Simulation summary

| crystal | symmetry | system | theory | remark | calculated lowest direct band-gap energy E_dir [eV] | measured |
|---|---|---|---|---|---|---|
| NaInBr4 | P3m1, No. 156 | ε_[11-20] = -1.5%, uniaxial | HSE | - | 0.448 | - |
| MoSTe | R3m | +3.6% biaxial strain in the (0001) plane, other dimensions held | PBE+D3(BJ) | - | 1.187 | - |
| β-quartz SiO2 | - | under an applied pressure of 4 GPa | r²SCAN | - | 6.314 | SiO2 (P42/mnm) at ambient pressure: optical gap 8.75 eV (single crystal, 290 K, optical absorption threshold) |
| InGa2AlS6 | R3, No. 146 | - | HSE06@PBE | - | 1.712 | - |
| LiOH | P4/nmm, No. 129 | ε_[100] = -0.75%, uniaxial | GW (G0W0 from PBE) | - | 7.504 | - |
| ordered Ge2.5Si0.5N4 | I-4, No. 82 | +2.4% (001) biaxial strain | GGA-PBEsol | - | 1.995 | - |
| In3P2As | P3m1, No. 156 | +1.5% (0001) biaxial strain | GW (G0W0 from PBE) | - | 0.708 | - |
| 4H-Ge | - | +2.25% (0001) biaxial strain | PBE0 | doubtful: the step to a band edge, which was taken from another method's bands, may not hold here | 0.657 | - |
| Sr2CdWO6 | Imm2, No. 44 | - | HSE06@PBE | - | 4.920 | - |
| wurtzite GaN | - | under an applied pressure of 6 GPa | LDA | - | 2.167 | GaN (P63mc) at ambient pressure: band gap 3.4 eV (bulk) |
| Rb2SnO2 | P212121, No. 19 | -1% (001) biaxial strain | PBE0@PBE | - | 3.833 | - |
| WMoSe2Te2 | P-6m2 | - | LDA (VWN) | - | 0.562 | - |
| lithium niobate-type ZnGeO3 | - | - | GGA-PBEsol | - | 1.680 | - |
| Al5PAs2Sb2 | Cm, No. 8 | - | PBEsol0 | - | 2.216 | - |
| TiGe2O6 | C2, No. 5 | - | PBE0 | - | 6.889 | - |
| GeSn2N4 | Pm, No. 6 | under an applied pressure of 2 GPa | GGA-PBEsol | - | 0.537 | - |